Computed values

Compound & Space group & System & Method & Remark & Ionization potential [eV] & expt. \\
\hline
(0 0 1) AgCd$_2$InS$_4$ surface & Cm & Cd termination above S, from the bulk band edges & r²SCAN+rVV10 & - & 5.28 & - \\
(1 1 0) B2 barium sulfide surface & - & BaS termination above BaS, from the bulk band edges & r²SCAN+rVV10 & - & 4.22 & BaS (cubic, Fm-3m): ionisation energy = 4.9 eV (298 K, photoelectric threshold) \\
(2 2 1) AgGaTeS surface & Cc & AgS termination above AgGa$_2$Te$_2$S, from the bulk band edges & HSE06 & - & 5.75 & - \\
(1 0 1) Ba$_2$ZnF$_6$ surface & I4/mmm & a half-occupied layer of F termination above Ba, from the bulk band edges & r2SCAN & - & 7.08 & - \\
SrZr4(AsO4)6 & R-3 & (10-14) surface, ending in O over Zr2O2, from the bulk band edges & r2SCAN & - & 7.82 & - \\
calcium carbonate (CaCO$_3$) & P$\bar{1}$ & (0 0 1) slab, O termination above O and CaC, from the bulk band edges & HSE06 & - & 7.45 & - \\
(0 0 1) VPS$_4$ surface & C2/m & 2 S termination above S, from the bulk band edges & HSE06 & - & 6.55 & - \\
rubidium trisulfide (Rb$_2$S$_3$) & Cmc2$_1$ & (1 1 0) slab, Rb termination above S and S, from the bulk band edges & HSE06 & - & 4.21 & - \\
(01$\bar{1}$2) Hf$_2$Ru$_3$Sb$_2$ surface & R3m & Ru termination above 2 Hf, from the bulk band edges & r2SCAN & - & 3.80 & - \\
(0 0 1) scheelite gadolinium vanadate surface & - & 2 O termination above GdV, from the bulk band edges & HSE06 & - & 8.23 & - \\
(0 0 1) AgMg$_2$InS$_4$ surface & I$\bar{4}$2m & a half-occupied layer of Mg termination above 2 S, from the bulk band edges & r2SCAN & - & 5.70 & - \\
lanthanum hypophosphite (La(H$_2$PO$_2$)$_3$) & P$\bar{1}$ & (0 1 0) slab, HO termination above H, from the bulk band edges & HSE06 & - & 7.31 & - \\
(0001) ordered Ca$_2$Ge$_{0.5}$Si$_{0.5}$ surface & R$\bar{3}$m & Ca termination above Si, from the bulk band edges & r2SCAN & - & 2.94 & - \\
(0001) CsAu$_3$Se$_2$ surface & P$\bar{3}$m1 & a half-occupied layer of Cs termination above Se, from the bulk band edges & HSE06 & - & 4.32 & - \\
BABF (BaAl(BO$_3$)F$_2$) & P$\bar{6}$2c & (10$\bar{1}$0) slab, a half-occupied layer of Ba termination above O, from the bulk band edges & HSE06 & - & 7.11 & - \\
(1 0 1) SrRh$_2$F$_{11}$ surface & I4/mcm & F termination above F and F, from the bulk band edges & r2SCAN & - & 8.10 & - \\
(1 0 0) NdZnAsO surface & P4/nmm & NdZnAsO termination above NdZnAsO, from the bulk band edges & r2SCAN & 4f levels left out & 3.91 & - \\
BaIrSbO6 & P312 & (10-11) surface, ending in 2 O over Ir, from the bulk band edges & r2SCAN & - & 5.64 & - \\
(1 0 0) Ba$_2$CaTeO$_6$ surface & Fm$\bar{3}$m & CaTeO$_4$ termination above O, from the bulk band edges & HSE06 & - & 6.32 & - \\
(1 1 0) AgGaSeS surface & Cc & S termination above Ga, from the bulk band edges & r2SCAN & - & 6.03 & - \\
(1 1 $\bar{1}$) Sr$_2$InTaO$_6$ surface & C2/m & Sr$_{1.5}$O$_{1.5}$ (out of Sr$_2$O$_2$) termination above O, from the bulk band edges & r2SCAN & - & 4.64 & - \\
(1 0 1) ordered GeSe$_{0.5}$S$_{0.5}$ surface & P2$_1$/m & Ge termination above Ge, from the bulk band edges & HSE06 & - & 5.15 & GeSe0.5S0.5 (alloy, Pnma): ionisation energy = 5.6 eV (XPS) \\
Mn2O5Y & Pbam, #55 & (010) face, top layer 2 O, then Y, from the bulk band edges & r²SCAN+U & - & 4.90 & - \\
Ag5(PO4)Se & P4/nmm & (001) surface, ending in Se over 4 Ag, from the bulk band edges & HSE06 & - & 5.89 & - \\
Ag2MnGeS4 & I-4 & (110) surface, ending in half a plane of AgMn over S, from the bulk band edges & r2SCAN & - & 6.34 & - \\
BaMgSi & Pnma & (001) surface, ending in Ba over Si, from the bulk band edges & r2SCAN & The ionisation energy lies outside the usual range, so it may be wrong & 1.27 & - \\
(0 0 1) Ba$_5$B$_4$O$_{10}$F$_2$ surface & C2/c & 2 O termination above B and O, from the bulk band edges & r2SCAN & - & 5.69 & - \\
Ni-diopside (CaNiSi$_2$O$_6$) & - & (1 1 0) slab, O termination above Ni, from the bulk band edges & r²SCAN+U & - & 7.42 & - \\
β-RuP4 & P-1 & (111) surface, ending in P over P and Ru, from the bulk band edges & r2SCAN & - & 5.36 & - \\
(1 1 0) VIrGe surface & F$\bar{4}$3m & VIrGe termination above VIrGe, from the bulk band edges & r2SCAN & - & 4.75 & - \\
(1 1 0) Ba$_2$SrTi$_3$O$_9$ surface & Cmm2 & a half-occupied layer of SrO termination above TiO$_2$, from the bulk band edges & HSE06 & - & 6.27 & - \\
(11$\bar{2}$2) BaZn(BO$_3$)F surface & P$\bar{6}$ & O termination above O and BaZnBF, from the bulk band edges & HSE06 & - & 6.78 & - \\